| Compound | Space group | System | Method | Remark | Highest Γ-point phonon frequency [cm^-1] | experimental value |
|---|---|---|---|---|---|---|
| trigonal RuNb$_{2}$ | P$\bar{3}$m1, #164 | at 6 gigapascals | HISS | without LO-TO splitting | 275 | - |
| monoclinic WTaSe$_{3}$S | Pm, #6 | (001) plane strained biaxially by +1.5% | r2SCAN+D3(BJ) | without LO-TO splitting | 360 | - |
| tetragonal PdAg$_{3}$ | I4/mmm, #139 | - | PET-OMat-S (machine-learned potential) | without LO-TO splitting | 173 | - |
| tetragonal AlHCl | I4/mmm, #139 | using the InHCl cell parameters | DFT-PBEsol | without LO-TO splitting | 4161 | - |
| Mo3ReS4Se2Te2 | #156 | - | rVV10 | without LO-TO splitting | 414 | - |
| trigonal Ga$_{2}$Cu$_{2}$Ge | P$\bar{3}$m1, #164 | - | DFT-HSE06 | without LO-TO splitting | 184 | - |
| trigonal SnZr$_{2}$S$_{5}$Se | P3m1, #156 | at 1 gigapascals | HSE06+D3(BJ) | without LO-TO splitting | 376 | - |
| triclinic In$_{3}$AlN$_{2}$PAs | P1, #1 | -3% axial strain in the [001] direction | DFT-HSE06 | without LO-TO splitting | 674 | - |
| tetragonal fluorine (F) | I4/m, #87 | at 1 gigapascals | PET-OMat-S+D3(BJ) (machine-learned potential) | without LO-TO splitting | 969 | - |
| orthorhombic GaRuMg | Pmmm, #47 | (100) plane strained biaxially by +0.8% | DFT-HSE06 | without LO-TO splitting | 304 | - |
| Zn2Y2Cu2As3P | Cm | -2% biaxial strain in the (001) plane | PET-OMAD-S (machine-learned potential) | without LO-TO splitting | 297 | - |
| Mg3Sb2 | P-3m1 | +1.5% uniaxial strain along [0001] | DFT-PBEsol | without LO-TO splitting | 243 | - |
| Sc3Te2Se | P-3m1 | -4.5% uniaxial strain along [0001] | DFT-HSE06 | without LO-TO splitting | 244 | - |
| rhombohedral zinc sulfide (ZnS) | R3m, #160 | (0001) plane strained biaxially by +3% | DFT-r2SCAN | without LO-TO splitting | 332 | unstrained ZnS (F-43m): highest zone-centre phonon 277 cm⁻¹ (Raman scattering at room temperature) |
| cubic SnPdSb | F$\bar{4}$3m, #216 | - | DFT-PBEsol | without LO-TO splitting | 130 | - |
| monoclinic CdAg$_{2}$GeS$_{3}$Se | Cm, #8 | - | DFT-r2SCAN | without LO-TO splitting | 366 | - |